Calculated properties

At the PBEsol level, PdNi3Ca2Ge2P2 in C2 shows a cell volume per atom of 15.6 Å^3/atom.
At the MACE-MPA-0 (machine-learned potential) level, elpasolite AlKCs2F6 in Fm-3m shows a cell volume per atom of 18.3 Å^3/atom.
According to GFN1-xTB (tight binding), rock-salt indium nitride in Fm-3m has a cell volume per atom of 14.3 Å^3/atom. In the lab, InN (P63mc) shows a volume of 15.39 Å³/atom (diffraction).
At the LAK level, ordered MoGe0.75Sn0.25 in Amm2 (P = 1 GPa) shows a cell volume per atom of 21.1 Å^3/atom.
At the MACE-MPA-0 (machine-learned potential) level, IrTiHf2O8 in C2/m shows a cell volume per atom of 11.9 Å^3/atom.
According to SevenNet-l3i5 (machine-learned potential), In3Cu2Ti3 in P-62m (-0.8% (0001) biaxial strain) has a cell volume per atom of 17.7 Å^3/atom.
At the r2SCAN level, TaCo2 in Fd-3m (remark: doubtful) shows a cell volume per atom of 12.8 Å^3/atom. Experimentally, it has a volume of 12.59 Å³/atom (diffraction).
At the rev-vdW-DF2 level, Pt2TiS5Se in Cm (+1.5% axial strain in the [100] direction) shows a cell volume per atom of 19.4 Å^3/atom.
According to PET-MAD-S 1.6 (machine-learned potential), Al2Au2Ba in P4/nmm has a cell volume per atom of 22.7 Å^3/atom.
According to PBEsol, Ni4PdPtFe2 in P4/mmm has a cell volume per atom of 11.9 Å^3/atom.
At the HSE06 level, Y4Te3S4 in C2/m shows a cell volume per atom of 27.6 Å^3/atom.
According to r2SCAN, AuNi2Pd9 in P4/mmm (P = 9 GPa) (remark: doubtful) has a cell volume per atom of 14.0 Å^3/atom.